Calculated properties

1. Sn<sub>2</sub>PtS<sub>6</sub> [C2/m], 2D sheet, 1L nanosheet: LDA theoretical E<sub>g</sub> (direct) 1.851 eV
2. La<sub>2</sub>CrO<sub>6</sub> [C2/c]: GW (G0W0 from PBEsol) theoretical E<sub>g</sub> (direct) 4.433 eV [observed: band gap = 2.39 eV (powder, diffuse reflectance absorption edge)]
3. Fr2ThI6 [P-3m1, trigonal]: rev-vdW-DF2 theoretical E<sub>g</sub> (direct) 3.135 eV
4. HfSnPtSe<sub>6</sub> [Cm], 2D sheet, 2-layer-thick film: HSEsol theoretical E<sub>g</sub> (direct) 1.756 eV
5. KO<sub>3</sub>I [P2<sub>1</sub>/m], (0 1 0) face, 9.6 Å thick layer: vdW-DF2 theoretical E<sub>g</sub> (direct) 3.309 eV [observed: bulk KO3I (P1): optical gap = 4.02 eV (single crystal, 298 K, optical absorption edge)]
6. Li6UO6 [R-3m], (10-11) surface, 15.5 Å film: HSE theoretical E<sub>g</sub> (direct) 4.128 eV
7. CuCd<sub>2</sub>GaS<sub>4</sub> [Cm], (0 1 0) face, 3.9 Å thick layer: HSE03 theoretical E<sub>g</sub> (direct) 2.468 eV
8. Mo2SeS3 [Pm], sheet, 1 layer: HSE06+D3 theoretical E<sub>g</sub> (direct) 2.225 eV
9. Al2Se3 [Imm2], (110) surface, 18.1 Å film: GGA-PBEsol theoretical E<sub>g</sub> (direct) 1.922 eV [observed: bulk Al2Se3 (defect wurtzite, P63mc): band gap = 3.1 eV (300 K)]
10. ordered SnS<sub>0.5</sub>Te<sub>0.5</sub> [Pmc2<sub>1</sub>], (0 1 0) face, 4.6 Å thick layer: HSE (remark: doubtful: the cells may differ in a second way, such as a distortion that only some of them made, so their differences needn't come from the stated change) theoretical E<sub>g</sub> (direct) 1.892 eV
11. BiSeI [Pnma], (0 1 0) face, 6.3 Å thick layer: LDA theoretical E<sub>g</sub> (direct) 1.293 eV [observed: BiSeI (Pnma): smallest direct gap = 1.39 eV (film, room-temperature photoluminescence peak)]
12. RuSeTe [P2<sub>1</sub>/c], (1 0 0) face, 12.3 Å thick layer: LAK theoretical E<sub>g</sub> (direct) 0.933 eV
13. Ba<sub>2</sub>ZnNAs [P2<sub>1</sub>/m]: PBEsol+D3(BJ) theoretical E<sub>g</sub> (direct) 0.782 eV
14. β-SrCN2 [R-3m], (10-10) surface, 5.7 Å film: HSE theoretical E<sub>g</sub> (direct) 1.720 eV
15. NaLi<sub>2</sub>LaP<sub>2</sub> [P-3m1], (11-20) face, 10.7 Å thick layer: HSE theoretical E<sub>g</sub> (direct) 1.724 eV
16. Ba3CrN3 [P63/m], (0001) surface, 10.8 Å film: WC theoretical E<sub>g</sub> (direct) 0.426 eV
17. Ga<sub>4</sub>NP<sub>2</sub>Sb [P3m1], (11-20) face, 5.7 Å thick layer: BLYP theoretical E<sub>g</sub> (direct) 0.759 eV
18. BiSb<sub>3</sub>Te<sub>6</sub> [P2<sub>1</sub>/m], (0 1 0) face, 4.3 Å thick layer: HISS theoretical E<sub>g</sub> (direct) 1.772 eV [observed: bulk BiSb3Te6 (alloy, R-3m): band gap = 0.17 eV (FTIR absorption edge)]
19. V<sub>2</sub>SnO<sub>6</sub> [P-31m], (11-20) face, 4.9 Å thick layer: GGA-PBEsol theoretical E<sub>g</sub> (direct) 1.491 eV
20. CuSnSbSe<sub>3</sub> [P2<sub>1</sub>/m], (0 1 0) face, 6.0 Å thick layer: HSE12s theoretical E<sub>g</sub> (direct) 1.379 eV
21. Ga<sub>2</sub>BAs<sub>3</sub> [I-4m2], (1 0 0) face, 9.4 Å thick layer: r2SCAN+D3(BJ) (remark: doubtful: the gap is so narrow that the bands may be crossed or inverted) theoretical E<sub>g</sub> (direct) 0.697 eV
22. InSbO3 [R3m], (11-20) surface, 11.9 Å film: HSE12s (remark: doubtful: the cells may differ in a second way, such as a distortion that only some of them made, so their differences needn't come from the stated change) theoretical E<sub>g</sub> (direct) 4.351 eV
23. BeZn<sub>2</sub>SSe<sub>2</sub> [Imm2], (1 0 0) face, 7.6 Å thick layer: r²SCAN theoretical E<sub>g</sub> (direct) 2.929 eV
24. Cd3Zn2S5 [Imm2], (100) surface, 5.9 Å film: r2SCAN+D3(BJ) theoretical E<sub>g</sub> (direct) 2.352 eV
25. GaAlSe3 [Cmc21], sheet, 1 layer: GW (G0W0 from r2SCAN) theoretical E<sub>g</sub> (direct) 3.618 eV
26. AgAsO3 [R-3], (11-20) surface, 9.8 Å film: HSE theoretical E<sub>g</sub> (direct) 2.596 eV
27. Lu<sub>4</sub>Hf<sub>3</sub>O<sub>12</sub> [P-1]: HSE theoretical E<sub>g</sub> (direct) 6.178 eV
28. Hg3S2Se [P3m1], (11-20) surface, 6.3 Å film: HSEsol+SOC theoretical E<sub>g</sub> (direct) 1.539 eV
29. HfO<sub>2</sub> [P4<sub>2</sub>/nmc], (1 0 0) face, 3.6 Å thick layer: PBE0@PBE (remark: doubtful: the cells may differ in a second way, such as a distortion that only some of them made, so their differences needn't come from the stated change) theoretical E<sub>g</sub> (direct) 6.464 eV [observed: bulk HfO2 (phase not stated): smallest direct gap = 5.9 eV]
30. Sr4BiBr5 [C2/m]: GGA-PBEsol theoretical E<sub>g</sub> (direct) 1.188 eV
31. Hf<sub>2</sub>Zr<sub>3</sub>Se<sub>7</sub>Te<sub>3</sub> [Cm]: r2SCAN+D3(BJ) (remark: doubtful: the gap is so narrow that the bands may be crossed or inverted) theoretical E<sub>g</sub> (direct) 0.114 eV
32. In<sub>2</sub>GaAlSe<sub>6</sub> [C2/c], (0 0 1) face, 10.5 Å thick layer: HSE theoretical E<sub>g</sub> (direct) 2.347 eV